Computed values

At the r2SCAN+D4 level, orthorhombic BaSn2S5 [#56] shows a volume of 25.5 Å³ per atom. Measurements on BaSn2S5 (Pccn) find a volume of 25.21 Å³/atom (293 K, diffraction). At the GGA-PBEsol level, GdRh [Pm-3m] shows a volume of 19.7 Å³ per atom. Measurements on GdRh (Pm-3m) find a volume of 20.27 Å³/atom (diffraction). At the BEEF-vdW level, tetragonal RhSn2 [#140] shows an energy of formation of -0.36 eV per atom. According to B3LYP, BaMgF4 [Cmc21] has an isotropic shear modulus of 30.4 GPa, an isotropic Young's modulus of 78.1 GPa, an isotropic Poisson's ratio of 0.282, an elastic constant C11 of 128 GPa, an elastic constant C12 of 34.6 GPa and an elastic constant C13 of 65.4 GPa. In experiments on it, the shear modulus is 33.18 GPa (orthorhombic, 293 K, Hill average of measured single-crystal constants, ultrasonic pulse) and the Poisson's ratio is 0.269 (orthorhombic, 293 K, Hill average of single-crystal constants, ultrasonic pulse). According to r²SCAN, MnPSe3 [R-3] has a lattice constant a of 6.389 Å and a lattice constant c of 20.961 Å. Measurements on it find a = 6.387, c = 19.996 Å (rhombohedral layered van der Waals, hexagonal setting, diffraction). According to RPBE, orthorhombic CsGdHgSe3 [#63] (remark: in its own antiferromagnetic order) has a net moment of 0.00 μB per atom. At the revPBE+D3 level, monoclinic BaCuB2O5 [#5] shows a lattice constant a of 6.491 Å, a lattice constant b of 9.230 Å, a lattice constant c of 4.022 Å and a cell angle β of 96.79 degrees. Measurements on it find a = 6.485, b = 9.165, c = 3.971 Å (on the paper's own axes). At the HSEsol level, pyrite iron disulfide shows an electronic permittivity of 10.2. Experiment gives it an electronic permittivity of 21.32 (infrared reflectivity oscillator fit). At the B3LYP level, Bi4Si3O12 [I-43d] (remark: of the electrons alone, at long wavelengths) shows a refractive index of 1.91 and a birefringence of 0.000. Experimentally, it has a refractive index of 2.06 (quoted scintillator value). According to r2SCAN0, cubic Laves phase ScAl2 has an energy of formation of -0.54 eV per atom. Measurements on it find a formation enthalpy of -141.6 kJ/mol (reaction calorimetry). According to r²SCAN, lanthanum hafnate pyrochlore (remark: the highest polar mode's) has a TO phonon at Γ of 495 cm⁻¹. According to MS2, L12 uranium trialuminide has a lattice constant a of 4.239 Å. Measurements on it find a = 4.253 Å (diffraction).